{"formula": "orthorhombic CdZn2(CN2)3", "sg": "F222, No. 22", "xc": "r2SCAN", "mass density [g/cm3]": 3.55, "decomposition energy (negative if stable) [meV per atom]": 24, "cohesive energy [eV atom⁻¹]": 4.70}
{"formula": "monoclinic BeWO(PO4)2", "sg": "P2/c, No. 13", "xc": "r2SCAN", "average volume per atom [A^3/atom]": 11.6}
{"formula": "rhombohedral InMoO3", "sg": "R3c, No. 161", "xc": "r2SCAN+U", "shear modulus [GPa]": 69.4, "modulus of elasticity in tension [GPa]": 185}
{"formula": "tetragonal Ba3Sn2O5S2(001) surface", "sg": "P4/mmm, No. 123", "xc": "r2SCAN+rVV10", "surface energy σ [J/m2]": 0.35}
{"formula": "tetragonal CaRh2P2(102) surface", "sg": "I4/mmm, No. 139", "xc": "r2SCAN", "surface energy σ [J/m2]": 0.93}
{"formula": "tetragonal Li2BeTe2(112) surface", "sg": "I-42d, No. 122", "xc": "r2SCAN", "surface energy σ [J/m2]": 0.33}
{"formula": "tetragonal RuSi2", "sg": "P4/mmm, No. 123", "xc": "r2SCAN", "net magnetic moment μ [μ_B/atom]": 0.00}
{"formula": "cubic Ir6Zn2B(331) surface", "sg": "Fm-3m, No. 225", "xc": "r2SCAN", "work function φ [eV]": 5.12}
{"formula": "HfTa2Te2", "sg": "I4mm", "xc": "r2SCAN+rVV10", "average volume per atom [A^3/atom]": 23.0}
{"formula": "rhombohedral CaBiO3", "sg": "R3, No. 146", "case": "wavelength: 430, thickness: 400, diameter: 20, bias: 0.8, gap: G0W0, bands: semilocal", "xc": "G0W0@r2SCAN, with r2SCAN's spin-orbit correction", "computed photodiode Eg [eV]": 1.89}
{"formula": "orthorhombic MgHfSb2O8(100) surface", "sg": "Immm, No. 71", "xc": "r2SCAN", "surface energy σ [J/m2]": 0.83}
{"formula": "monoclinic CaAg6Mg2Ge4O12", "sg": "C2/m, No. 12", "xc": "r2SCAN", "633 nm reflectivity contrast between light polarizations [points]": 52, "⟨ε2^inter⟩ (λ = 800–2500 nm)": 0.0, "⟨σ_abs⟩/V over the 700–1350 nm band for a small sphere in H₂O [μm² per μm³]": 36.5, "⟨σ_abs⟩/V over the 400–700 nm band for a small sphere in H₂O [μm² per μm³]": 4.2}
{"formula": "monoclinic Mg5Al6O14", "sg": "C2/m, No. 12", "xc": "r2SCAN", "mass density [g/cm3]": 3.58, "decomposition energy (negative if stable) [meV per atom]": 45, "cohesive energy [eV atom⁻¹]": 5.96}
{"formula": "triclinic Hf3ZrO8", "sg": "P-1, No. 2", "xc": "r2SCAN", "remark": "without LO-TO splitting", "top zone-centre optical mode [cm^-1]": 784}
{"formula": "BaWO4", "sg": "P21/c", "case": "temperature: 300", "xc": "r2SCAN+U", "phonon thermal conductivity in the c direction at room temperature from the BTE with r2SCAN+U force constants [W/mK]": 1.24, "measured": "BaWO4 (I41/a): thermal conductivity 2.256 W/(m K) (single crystal, along c, 323.15 K, laser flash diffusivity with measured specific heat and density)"}
{"formula": "TmY7Ac8O24", "sg": "P1", "xc": "r2SCAN", "remark": "4f moments left out", "net magnetic moment μ [μ_B/atom]": 0.00}
{"formula": "trigonal YbBe2P2", "sg": "P-3m1, No. 164", "xc": "HSE06", "computed Eg (direct) [eV]": 1.23}
{"formula": "SiP2S6", "sg": "R3", "xc": "r2SCAN+rVV10", "net magnetic moment μ [μ_B/atom]": 0.00}
{"formula": "monoclinic Bi4As4O11S", "sg": "Pc, No. 7", "xc": "r2SCAN", "ion-clamped dielectric constant": 5.41}
{"formula": "orthorhombic WO2", "sg": "Pbcn, No. 60", "xc": "r2SCAN+rVV10", "remark": "only rough, in a semimetal", "ratio of the second-largest to the largest principal plasma energy": 0.85}
{"formula": "cubic Na12Li4In4GeTe12", "sg": "I23, No. 197", "xc": "HSE06", "computed E_gap [eV]": 1.92}
{"formula": "In5SbTe4", "sg": "I4/mmm", "case": "(110) surface", "xc": "r2SCAN+rVV10", "work function φ [eV]": 4.48}
{"formula": "rhombohedral AlF3", "xc": "DD-RSH-CAM", "computed Eg^dir − Eg (DD-RSH-CAM) [eV]": 0.00}
{"formula": "monoclinic Ca16Zr6TiSn9N32(110) surface", "sg": "C2/m, No. 12", "xc": "r2SCAN", "surface energy σ [J/m2]": 0.93}